Simulation summary

HSE run on CsUAuTe3 (Cmcm), +1.2% biaxial strain in the (010) plane finished: max. atomic spin moment m_s = 2.056 Bohr magnetons
r²SCAN run on BaCaMnCoO5 (I4/mmm), -1% [001] uniaxial strain finished: mean strain normal to the load axis = 0.268 %
vdW-DF-C09 run on Ba2Ge2AsP3 (C2), -1.6% [001] uniaxial strain finished: calculated band gap E_g = 0.16 eV
HSE run on Ir3Pt4Cu (P4/mmm) finished: DOS within ~0.2 eV of E_F = 0.843 states/eV per atom, Hill-averaged shear modulus G_H = 114.8 GPa, Hill Young's modulus E_H = 303.5 GPa, elastic stiffness constant C11 = 432.1 GPa, elastic stiffness constant C12 = 212.4 GPa, elastic stiffness constant C13 = 225.8 GPa
TPSS run on 4H-Ge, strained +1.5% in shear between [11-20] and [1-100] finished: optical constant k at λ = 589 nm = 2.033, refractive index at a wavelength of 193 nm = 0.794, optical constant k at λ = 193 nm = 2.548; vs measured: unstrained Ge (Fd-3m): refractive index = 4.0034 (at 9720 nm, 300 K)
GGA-PBEsol run on UIn (P4/mmm) (remark: without LO-TO splitting) finished: highest phonon wavenumber at q = 0 (without LO–TO splitting) = 151 cm-1
PET-MAD-S 1.6 (machine-learned potential) run on Hf3SnC2 MAX phase finished: Hill-averaged shear modulus G_H = 108.9 GPa, Hill Young's modulus E_H = 260.7 GPa, elastic stiffness constant C11 = 288.6 GPa, elastic stiffness constant C12 = 68.87 GPa, elastic stiffness constant C13 = 78.90 GPa, elastic stiffness constant C33 = 261.7 GPa
PET-OMat-S (machine-learned potential) run on PdCu5P (P4/mmm) finished: Hill-averaged shear modulus G_H = 36.11 GPa, Hill Young's modulus E_H = 99.30 GPa, elastic stiffness constant C11 = 172.6 GPa, elastic stiffness constant C12 = 104.6 GPa, elastic stiffness constant C13 = 118.6 GPa, elastic stiffness constant C33 = 161.9 GPa
r²SCAN run on V5MnFe4 (P4/mmm) (remark: doubtful) finished: elastic stiffness constant C13 = 44.46 GPa, elastic stiffness constant C33 = 249.3 GPa, elastic stiffness constant C44 = 101.0 GPa, max. atomic spin moment m_s = 2.984 Bohr magnetons, element-resolved orbital moment for the most magnetic element = 0.044 Bohr magnetons, Hill-averaged Poisson ratio = 0.155
r²SCAN+D3(BJ) run on NbTe2 (P-6m2), -3% [1-100] uniaxial strain, lateral dimensions fixed finished: mean nearest-neighbour distance = 2.770 angstrom, minimum distance from Te to its nearest neighbors = 2.764 angstrom, longest Te–neighbour distance in the first coordination sphere = 2.796 angstrom
HSE run on Ba4Bi2S (I4/mmm), P = 3 GPa finished: length of lattice vector a = 5.658 angstrom, c-axis length = 17.91 angstrom, ρ = 5.787 g cm⁻³, mean nearest-neighbour distance = 3.091 angstrom, minimum distance from Bi to its nearest neighbors = 3.396 angstrom, longest Bi–neighbour distance in the first coordination sphere = 4.080 angstrom
SCAN run on Pb2B2SiO7 (P-421m), fixed Ca2B2SiO7 cell finished: reciprocal of the direction-averaged inverse hole effective mass = 6.845 m0
HSE run on PbZn4S3Se2 (R3m) finished: formation energy per atom = -0.77 eV/atom
r²SCAN+rVV10 run on SrMnBi2 (I-4m2) finished: magnetization M = 0.00 μ_B/atom
HSE run on CrV2MoO6 (R3), -2.4% biaxial strain in (0001), no Poisson relaxation (remark: doubtful) finished: max. atomic spin moment m_s = 2.593 Bohr magnetons
GGA-PBEsol run on NaLiV2Se3S (C2/m), (001) plane strained biaxially by -1.5% (remark: doubtful: the gap is so narrow that the bands may be inverted) finished: reciprocal of the direction-averaged inverse hole effective mass = 1.151 m0